First-principles data

According to SOGGA, HgTe (space group F-43m) (+2.4% biaxial strain in the (001) plane, other dimensions held) has a lowest q = 0 optical phonon frequency ν_opt (minus sign if imaginary) of 99.37 1/cm.
According to DFT-LDA, Ac2SH4 (space group #166) has a calculated bandgap energy of 2.31 eV.
According to r2SCAN+rVV10, L12 NbRu3 (under biaxial strain of -1.6% in the (111) plane) has a density of states within about 0.2 eV of the Fermi energy of 1.010 states/eV per atom, a mean Fermi velocity ⟨vF⟩ of 5.214 10⁵ m/s, an E_strain of 14.71 meV atom⁻¹ and a mean in-plane normal stress in the tension-positive convention of -10.48 GPa.
According to PET-MAD-S 1.6+D3(BJ) (machine-learned potential), 2H-CrS2 ([11-20], [0001] shear strain component = +5.4%) (remark: without LO-TO splitting) has a maximum zone-center phonon frequency (no LO-TO splitting) of 507 1/cm.
According to r2SCAN+rVV10, LiCuGa2S4 (space group #82) has a formation energy per atom of -1.01 eV/atom.
According to GGA-PBEsol, chalcopyrite AgAlS2 (space group I-42d) has an average volume per atom of 20.7 Å3/atom. In experiments on it, the volume is 20.80 Å³/atom (diffraction).
At the DD-RSH-CAM+SOC level, Fr2Cs3HBr4 (space group #8) shows a calculated bandgap energy of 5.54 eV.
According to rev-vdW-DF2, SrZrPd2 (space group P4/mmm) (-1.5% biaxial strain in the (001) plane) has a lowest q = 0 optical phonon frequency ν_opt (minus sign if imaginary) of 69.76 1/cm.
At the r2SCAN+SOC level, Rb2KTlI4 (space group #10) shows an average volume per atom of 47.3 Å3/atom.
According to r2SCAN meta-GGA, Sc4PAsBi2 (space group #10) (external pressure of 1.5 GPa) has a density of states within about 0.2 eV of the Fermi energy of 0.220 states/eV per atom.
According to PET-OMAD-S+D3(BJ) (machine-learned potential), MgHgGe2As3P (space group #1) (remark: without LO-TO splitting) has a maximum zone-center phonon frequency (no LO-TO splitting) of 379 1/cm.
At the r2SCAN+SOC level, InAl2 (space group #139) shows a formation energy per atom of 0.15 eV/atom.